Calculated properties

## NiTi₂(PO₄)₃ (R-3c)
HSE06 results
calculated Eg (direct): 0.50 eV

## NaPuW₂O₈ (I-4)
HSE06 results
calculated Eg (direct): 3.13 eV

## Dy₂Co(SO₄)₂(TeO₃)₂ (P-1)
HSE06 results
remark: 4f levels left out
calculated Eg (direct): 4.80 eV
calculated energy gap including spin-orbit interaction: 4.73 eV

## SrCl2F2 (C2/m)
HSE06 results
calculated Eg (direct): 4.57 eV
calculated energy gap including spin-orbit interaction: 4.50 eV

## Li₃RhO₃ (R-3)
HSE06 results
calculated Eg (direct): 3.64 eV
calculated energy gap including spin-orbit interaction: 3.54 eV

## PuI₃ (Cmcm)
HSE06 results
calculated Eg (direct): 1.99 eV

## SrCa₂F₆ (I4/mmm)
HSE06 results
calculated Eg (direct): 9.32 eV
calculated energy gap including spin-orbit interaction: 9.16 eV

## Cs2Pu2O7 (C2/m)
HSE06 results
calculated Eg (direct): 2.33 eV

## ZnSnF₄ (P1)
HSE06 results
calculated Eg (direct): 4.55 eV
calculated energy gap including spin-orbit interaction: 4.48 eV
calculated lowest direct bandgap including spin-orbit interaction: 4.53 eV

## RbNpTaO6 (Imma)
HSE06 results
calculated Eg (direct): 3.43 eV

## RbLa9Ir4O24 (I4/m)
HSE06 results
calculated Eg (direct): 1.45 eV

## CsTlCrO₄ (P2₁/m)
HSE06 results
calculated Eg (direct): 3.46 eV
calculated energy gap including spin-orbit interaction: 3.39 eV
calculated lowest direct bandgap including spin-orbit interaction: 3.39 eV

## CrPaGe2O8 (I-4m2)
HSE06 results
calculated Eg (direct): 3.14 eV
calculated energy gap including spin-orbit interaction: 3.07 eV

## Sr₄Sn₄O₁₁ (P1)
HSE06 results
calculated Eg (direct): 2.11 eV
calculated energy gap including spin-orbit interaction: 1.93 eV
calculated lowest direct bandgap including spin-orbit interaction: 2.11 eV

## NaTl₃Ga₂I₆ (C2/m)
r²SCAN+rVV10 results
calculated Eg (direct): 2.13 eV
calculated energy gap including spin-orbit interaction: 1.94 eV

## Pb2CdO2F2 (C2/m)
HSE06 results
calculated Eg (direct): 3.45 eV
calculated energy gap including spin-orbit interaction: 3.20 eV
calculated lowest direct bandgap including spin-orbit interaction: 3.35 eV

## CsPaN2 (R-3m)
r²SCAN results
calculated Eg (direct): 1.61 eV
calculated energy gap including spin-orbit interaction: 1.27 eV

## Bi₄PdO₇ (C2/m)
r²SCAN results
calculated Eg (direct): 0.77 eV
calculated energy gap including spin-orbit interaction: 0.17 eV

## Cs3SbBr6 (P42/m)
HSE06 results
calculated Eg (direct): 3.72 eV
calculated energy gap including spin-orbit interaction: 3.39 eV
calculated lowest direct bandgap including spin-orbit interaction: 3.51 eV

## Mg₂InAlF₈ (C2/m)
HSE06 results
calculated Eg (direct): 4.85 eV
calculated energy gap including spin-orbit interaction: 4.62 eV

## Rb₂BiUTe₄ (P2/m)
HSE06 results
calculated Eg (direct): 1.20 eV

## Cs₂Nb₄O₁₁ (Imma)
r²SCAN results
calculated Eg (direct): 3.64 eV
experimental value: Cs2Nb4O11 (orthorhombic antiferroelectric low-temperature phase, Pnna): band gap 3.55 eV (single crystal, 300 K, spectroscopic ellipsometry)

## BaAgB9O15 (R3c)
HSE06 results
calculated Eg (direct): 5.82 eV
calculated energy gap including spin-orbit interaction: 5.72 eV
calculated lowest direct bandgap including spin-orbit interaction: 5.72 eV

## Na₂PbUCl₈ (P2/m)
HSE06 results
calculated Eg (direct): 2.81 eV